## MgCdO2 (R-3m), electrons
r²SCAN+SOC results
peak relaxation-time-normalized power factor at 300 K: 2.1 ×10¹⁰ W/(m K² s)
peak relaxation-time-normalized power factor at 600 K: 5.7 ×10¹⁰ W/(m K² s)
peak relaxation-time-normalized power factor at 900 K: 10 ×10¹⁰ W/(m K² s)

## Ba5Sc6O14 (Cmc21)
DFT (r2SCAN) results
refractive index for light polarized along the a axis: 1.860
index of refraction for b-polarized light: 1.852
n (E ∥ c): 1.846

## Ca4Cu3Zn2P5 (P6_3/mmc)
r²SCAN+SOC results
remark: The undoped crystal's own electrons and holes change the coefficient by 10 μV/K or more up to 10¹⁹ per cm³ at 300 K, up to 10¹⁹ at 600 K and up to 10²⁰ at 900 K, and the second set's often at heavier doping and lower temperature too. Those values hang on the gap, and on giving electrons and holes the same relaxation time. r2SCAN usually makes a gap too narrow. HSE06 gives these bands a gap of 0.59 eV
undoped electrical conductivity over relaxation time along the a axis at 300 K: 0.79 ×10¹⁸ per Ω m s
undoped electrical conductivity over relaxation time along the a axis at 600 K: 4.6 ×10¹⁸ per Ω m s
undoped electrical conductivity over relaxation time along the a axis at 900 K: 9.9 ×10¹⁸ per Ω m s

## Sr5Au2O8 (I4/mmm)
DFT (r2SCAN) results
mean atomic volume: 15.0 A^3/atom
experiment: Sr5Au2O8 (F222): volume 14.97 Å³/atom (diffraction)